Computed values

At the HSE06 level, SbInF6 [R-3] (on the lattice of SbRhF6) (remark: doubtful: it relaxed to a cell whose proportions differ from the given one's by over 8%) shows a calculated band gap of 4.4 eV.
According to r²SCAN, Pb2In2STe4 [R3m] (keeping the Pb2Bi2STe4 lattice) has a calculated band gap of 0.0 eV.
At the HSE06 level, scandium arsenate [Cmmm] shows a calculated band gap of 2.7 eV.
According to M05, InAl2PAs2 [I-4m2] has a calculated band gap of 2.9 eV.
At the r²SCAN level, Mo3TiV2C6 (molybdenum titanium vanadium carbide) [P3m1] shows a calculated band gap of 0.0 eV.
At the HSE06 level, α-molybdenum ditelluride (under uniaxial strain of -1% in the [0001] direction) shows a calculated band gap of 1.1 eV. In the lab, unstrained MoTe2 (2H, P63/mmc) shows a band gap of 0.88 eV (300 K, infrared measurement at ambient conditions).
At the HSE12 level, intermetallic TaCo2 [Cmmm] shows a calculated band gap of 0.0 eV.
At the HSE06 level, intermetallic Ti2RuAl [Immm] shows a calculated band gap of 0.0 eV.
At the HSE06 level, 4H-ZnS [P63mc] (-1% uniaxial strain along [0001]) shows a calculated band gap of 3.3 eV. As measured, unstrained ZnS (4H, P63mc) has a band gap of 3.85 eV.
At the DD-PBE0 level, InAl3P3Sb [Pmm2] (+3% isotropic strain within the (001) plane) shows a calculated band gap of 1.6 eV.
According to evGW0@r2SCAN, BaSrAgBi [F-43m] has a calculated band gap of 0.4 eV.
According to DD-r2SCANH, intermetallic MgTiRhIn [F-43m] has a calculated band gap of 0.8 eV.
At the HSEsol level, V2Nb2CN3 [P4mm] (keeping the Ti2Nb2CN3 lattice) shows a calculated band gap of 0.0 eV.
According to HSE06, InScAl3N5 (indium scandium aluminum nitride) [R3m] has a calculated band gap of 2.7 eV.
According to r²SCAN, IrRhPt10 [C2/m] (+4.5% biaxial strain in the (001) plane) has a calculated band gap of 0.0 eV.
At the HSE06 level, ZnTl2SiP4 [I-42m] shows a calculated band gap of 1.2 eV.
At the r2SCANh level, MgCdZn3S5 (magnesium cadmium zinc sulfide) [R3m] shows a calculated band gap of 2.9 eV.
At the r2SCAN+D3(BJ) level, pseudowollastonite-type strontium metasilicate (+1.2% isotropic strain within the (001) plane) shows a calculated band gap of 5.3 eV.
According to HSE06, CdPb2Zn2Se5 (cadmium lead zinc selenide) [R3m] (keeping the CdHg2Zn2Se5 lattice) has a calculated band gap of 1.5 eV.
According to MGGAC, thortveitite-type indium germanate has a calculated band gap of 3.2 eV. In experiments on it, the band gap is 4.43 eV.
According to PBEsol+DMFT, Co2SnGe2 (cobalt tin germanide) [P-3m1] has a calculated band gap of 0.0 eV.
At the PBEsol+D3 level, Ca3Al2Te6 [R3] shows a calculated band gap of 1.0 eV.
According to HSE06, Zr3Al3Si2C4 [P-3m1] (keeping the Ti3Al3Si2C4 lattice) has a calculated band gap of 0.0 eV.
At the LDA level, TaWTiC3 (tantalum tungsten titanium carbide) [R3] shows a calculated band gap of 0.0 eV.